DFT results

formula & symmetry & system & theory & remark & calculated energy band gap [eV] & measured \\
\hline
c-Si & - & (110) surface, 7.7 Å thick hydrogen-passivated film & revTPSS & - & 1.20 & bulk Si (diamond structure, Fd-3m): band gap 1.1 eV (0 K) \\
ordered InTe₀.₅Se₀.₅ & Cm, No. 8 & - & GLLB-SC & - & 0.60 & - \\
ordered Cd₀.₅Zn₀.₅Sb₂ & F222, No. 22 & (110) surface, 6.9 Å thick & PBE & doubtful: the gap is so narrow that the bands may be crossed or inverted & 0.05 & - \\
NbSSe & R3m, No. 160 & two-dimensional structure, 2 layers thick & LDA (VWN) & - & 0.00 & - \\
Lu₂Si₂O₇ & C2/m, No. 12 & (110) surface, 15.8 Å thick & HSE06@PBE & - & 5.95 & bulk Lu2Si2O7 (C2/m): optical gap 7.15 eV (10 K, exciton peak in synchrotron VUV luminescence excitation) \\
CdI2-type HfS₂ & - & two-dimensional structure, layer count 1 & GLLB-SC & - & 2.32 & HfS2 (P-3m1): band gap 1.96 eV (n-type) \\
L12 Pt₃Mn & - & (111) surface, 6.8 Å thick & r2SCAN & - & 0.00 & - \\
Co2Si-type Ni₂Ge & - & - & rVV10 & - & 0.00 & - \\